formula, symmetry, system, method, remark, largest on-site spin moment [μ_B], experiment
manganese(II) sulfide, "R3̄m, rhombohedral", -, r2SCAN meta-GGA, -, 4.303, "MnS (α, Fm-3m): ordered moment 5 μB (for Mn, low temperature, neutron diffraction)"
Ba₅SrO₆, "C2/m, monoclinic", "point defect Rb_Ba (site 1 of 3), site fraction 1/10", SCAN, -, 0.119, -
LiLa₄AuO₈, "Cmmm, orthorhombic", "point defect Ba_La (site 2 of 2), site fraction 1/8", PBEsol+D3, -, 0.064, -
(110) MoCoSi surface, "F4̄3m, cubic", d_slab = 7.8 Å, r2SCAN meta-GGA, -, 0.000, -
NiTiCl6, R3, "sheet, 2 layers", DFT-LDA, -, 1.377, -
BaAlSiH, P3m1, "Zn substituting for Al, under +0.5% of biaxial strain in the (0001) plane (on the ordered crystal's own axes), 1 in 9", HSE06 hybrid DFT, -, 0.084, -
CrReO₄, "P4̄3m, cubic", -, DFT (PBEsol), "doubtful: the moment doesn't fit the electron count, so bands are partly filled on this k-mesh", 2.968, "CrReO4 (C2/m): ordered moment 1.91 μB (for Cr, 2 K, neutron powder diffraction)"
lithium chromium oxide, "C2/m, monoclinic", -, DFT (PBE), -, 2.675, "LiCrO2 (R-3m): ordered moment 2.68 μB (for Cr, give or take 0.13)"
yttrium niobate, "P2/c, monoclinic", "point defect V_Nb[0], periodic cell with 24 atoms", DFT (PBEsol), doubtful, 0.753, -
Suzuki-type Na₆MnCl₈, -, -, r2SCAN meta-GGA, -, 4.474, -
ordered Sn₀.₅Si₀.₅C, "P6₃mc, hexagonal", "point defect Bi_Sn, 12.5% Bi substitution", rSCAN, -, 0.174, -
TiCl3, -, sheet, AM05, -, 0.895, -
Ga₆AsN₅, "P31m, trigonal", "point defect Pb_Ga (site 2 of 3), site fraction 1/18", DFT (PBE), -, 0.143, -
2H-vanadium disulfide, -, "free-standing 2D crystal, 1-layer-thick film", PBE+D3(BJ), -, 0.858, -
Ge3Si3N8, Pm, "neutral Ge vacancy (site 3 of 3), 28-atom cell", DFT (PBE), doubtful, 0.590, -
VNiSi, "F4̄3m, cubic", -, DFT (PBEsol), -, 0.740, -
K₂MnPI, "Ima2, orthorhombic", -, DFT (PBE), not the ground state, 3.963, -
BaCoO₂, "P3₁21, trigonal", -, HSE06 hybrid DFT, -, 2.356, -
vanadium diselenide, "P3̄m1, trigonal", -, HSE03, not the ground state, 1.377, -
MnIn₂O₄, "Fd3̄m, cubic", -, DFT (PBE), not the ground state, 4.549, -
(001) VCr₂O₆ surface, "P4₂/mnm, tetragonal", d_slab = 4.3 Å, rSCAN, -, 2.252, -
AgBiMo2O8, I-4, "Pb substituting for Ag, 1 in 4", r2SCAN meta-GGA, -, 0.083, -
(110) sodium iron trifluoride surface, "Cmcm, orthorhombic", d_slab = 6.0 Å, DFT (PBE), "doubtful: differences from other cells or methods may come from unequal k-meshes, smearings or other settings", 3.280, -
potassium iron(II) fluoride, "I4/mcm, tetragonal", -, HSE06 hybrid DFT, -, 3.486, "KFeF3 (perovskite, Pm-3m): ordered moment 4.4 μB (for Fe, neutron diffraction)"